Calculated properties

In2Ga3AlSb6 in Cm | r²SCAN+D4 | theoretical energy band gap: 0.3 eV
GdTl3 in Pm-3m | GGA-PBE | Fermi velocity averaged over the Fermi surface: 4.545 10⁵ m/s | maximum local spin moment: 6.767 μ_B
BiTeCl in P63mc, sheet, 1 layer | PBE+D3(BJ) (remark: doubtful) | conduction band minimum below the vacuum level: 5.0 eV
Tl3Cl2I in P-6m2 | GGA-PBE | cell parameter a: 4.595 Å | unit-cell parameter c: 12.40 Å
Bi2Sb4Se6Te3 in C2/m, two-dimensional (2D) nanosheet, 1 layer | r²SCAN+D3(BJ) | E_f: -0.2 eV per atom
ordered Mg0.5Zn0.5Te in R3m, substitutional Ag impurity at the Zn site (site 1 of 2), 1 in 8 | PBE+D3(BJ) (remark: doubtful: it includes the strain energy of another functional's geometry) | substitution energy: 1.4 eV
SnSi5 in Fmm2 | GGA-PBE | theoretical largest gap near EF: 0.263 eV | theoretical gap between the highest occupied and lowest unoccupied levels: 0.263 eV
Heusler TiCo2Sn | SCAN | average DOS within approximately ±0.4 eV of the Fermi level: 0.213 states/eV per atom | spin polarization near the Fermi level: 84.54 % | maximum local spin moment: 1.216 μ_B [lab value: ordered moment = 1.03 μB (for Co, Moment per Co)]
Sc4O3Se2S in C2 | GGA-PBE | cell parameter a: 10.20 Å | b lattice parameter: 5.978 Å | unit-cell parameter c: 6.475 Å
Li2VAlO4 in Pmmn, neutral antisite Li on the vanadium sublattice, 32-atom cell | GGA-PBEsol | mean radial shift ⟨Δr⟩ of the defect's first neighbours (negative if inward): 0.105 Å | maximum host-atom displacement: 0.201 Å
Nb3C2I in P-3m1, neutral B interstitial, 24-atom cell | GGA-PBEsol | average DOS within approximately ±0.4 eV of the Fermi level: 0.419 states/eV per atom
ordered CsK0.5Rb0.5S3 in Cm | GGA-PBEsol | electron band mass: 0.68 m_0
WZ AlAs, (10-10) slab, 3.5 Å film | r²SCAN+D3(BJ) | conduction band minimum below the vacuum level: 3.0 eV [lab value: AlAs (F-43m): electron affinity = 3.5 eV (300 K)]
Al3As2Sb in Imm2, (010) surface, 12.5 Å film | PW91 (remark: doubtful: it includes the strain energy of another functional's geometry) | surface energy per unit area: 0.7 J/m^2
Tl3AlGa2Se5Te in Cm | revPBE+D3(BJ) | harmonic mean of the directional hole effective masses: 0.140 m_0
wurtzite GaP in P6_3mc, (10-10) slab, 13.3 Å film | HSE06@PBE | theoretical direct band gap: 2.215 eV [lab value: GaP (P63mc): band gap = 2.19 eV (nanostructure, film, 10 K, photoluminescence excitation)]